In the lab, SrBrF (P4/nmm) shows a bulk modulus of 52 GPa. According to r2SCAN, Reuss's bound at 300 K, matlockite-type SrBrF (P4/nmm, tetragonal) has a r2SCAN Reuss-averaged bulk modulus at 300 K of 31 GPa.

At the r²SCAN level, the zirconium molybdenum silicide ZrMoSi (P-62m, hexagonal) shows a ρ of 7.07 g/cc, an energy relative to competing phases of 93 meV atom⁻¹, an E_coh of 6.00 eV per atom and an electronic DOS g(E_F) of 0.79 per eV per atom.